DFT results

Calculations on ordered Ta$_{0.5}$Nb$_{0.5}$N [No. 8] with PET-OMAD-S (machine-learned potential) yield a V/N of 10.7 Å³ per atom. With PBEsol, we obtain for CaLiHSiO$_4$ [No. 4] a V/N of 10.7 Å³ per atom. With r2SCAN, we obtain for ZnSnSSe [Amm2] (at 6 GPa) a V/N of 20.2 Å³ per atom. With PET-OMAD-S (machine-learned potential), we obtain for fluorite-type CoSi2 [Fm-3m] (at 1.5 GPa) a V/N of 12.4 Å³ per atom. In experiments on CoSi2 (Fm-3m) at ambient pressure, the volume is 12.87 Å³/atom (diffraction).